Task: estimate the r2SCAN result for La2SnO (Pnma).
Answer: volume 28.8 Å³/atom

Task: estimate the r2SCAN result for Cu16Ta3Nb12WO48 (P2).
Answer: bulk modulus 54 GPa

Task: estimate the r2SCAN+rVV10, against HSE06's band edges result for B incorporated on the C sublattice (B_C) in (CS2)(S12) (R-3m).
Answer: defect's deepest level, from the nearer band edge 1.10 eV and dopant acceptor level above the valence-band top 1.10 eV

Task: estimate the r2SCAN result for V11S21 (R-3).
Answer: formation energy -1.05 eV/atom

Task: estimate the r2SCAN result for UCo15Ga16 (Fm-3m).
Answer: bulk modulus 168 GPa

Q: What does r2SCAN give for RuRh (P-3m1)?
A: The volume is 13.6 Å³/atom.

Q: What does r2SCAN+rVV10 give for La5Ge3 (P6_3/mcm)?
A: The formation energy is -0.82 eV/atom.

Q: What does r2SCAN+rVV10 give for In4As3Se (I-42m)?
A: The elongation of the equilibrium shape is 1.08, the flatness of the equilibrium shape is 1, the share of the equilibrium shape on its main form of face is 33 %, the mean surface energy of the equilibrium shape is 0.46 J/m², the formation energy of a 5 nm particle is -0.222 eV per atom and the sphericity of the equilibrium shape is 0.95.

Task: estimate the HSE06 result for cubic double perovskite Sr2AlSbO6.
Answer: computed band gap 4.13 eV

Task: estimate the r2SCAN+U result for Ca5Mn2O8 (Immm).
Answer: magnetic moment 0.00 μB/atom

Task: estimate the r2SCAN result for Rb2Cr4O13 (P2_1/c).
Answer: density 3.03 g/cm³, energy above competing phases 20 meV/atom and cohesive energy 4.63 eV/atom

Task: estimate the r2SCAN result for Sr2BN2F (Pnma).
Answer: volume 16.6 Å³/atom
As measured, it has a volume of 16.40 Å³/atom (diffraction).

Q: What does r2SCAN give for a (130) slab of Nb4PtZn2 (Cmmm)?
A: The work function is 4.63 eV.

Q: What does r2SCAN give for Au2GaAl3 (Pn-3m)?
A: The formation energy is -0.42 eV/atom.

Q: What does r2SCAN+rVV10 give for GdBi17As6Te18 (P1)?
A: The density is 7.63 g/cm³ and the cohesive energy is 2.85 eV/atom.

Q: What does r2SCAN+rVV10 give for a (110) slab of GdIn23As8Se24 (Cm)?
A: The surface energy is 0.51 J/m2.

Task: estimate the r2SCAN result for a (710) slab of Ca3Nb4O12F2 (C2/c).
Answer: surface energy 1.01 J/m2

Q: What does r2SCAN give for CaLaCu4 (C2/m)?
A: The magnetic moment is 0.00 μB/atom.

Q: What does r2SCAN give for a (010) slab of AlRuO4 (Cmmm)?
A: The surface energy is 0.57 J/m2.

Q: What does PBEsol give for Ti36SnSi17N18 (P-6m2)?
A: The density is 4.89 g/cm³, the energy above competing phases is 24 meV/atom and the states at Fermi level is 0.37 per eV per atom.

Q: What does optB86b-vdW give for Ba2PtI2 (R-3m)?
A: The volume is 41.7 Å³/atom.

Q: What does the study of adsorption in HSE06 (starting from r2SCAN+rVV10's structures) give for the (100) surface of La4Pd2ThTe8 (I-4) (slab: large)?
A: The adsorption energy of CO by HSE06 is -0.62 eV.

Q: What does the study of adsorption in HSE06+D4 (starting from r2SCAN's structures) give for a (0001) slab of LaAg5 (P6/mmm)?
A: The adsorption energy of H by HSE06+D4 is -0.42 eV, the adsorption energy of CO by HSE06+D4 is -0.84 eV and the adsorption energy of H less that of CO by HSE06+D4 is 0.42 eV.

Task: estimate the r2SCAN result for Ba8Nb7O24 (P3m1).
Answer: volume 14.5 Å³/atom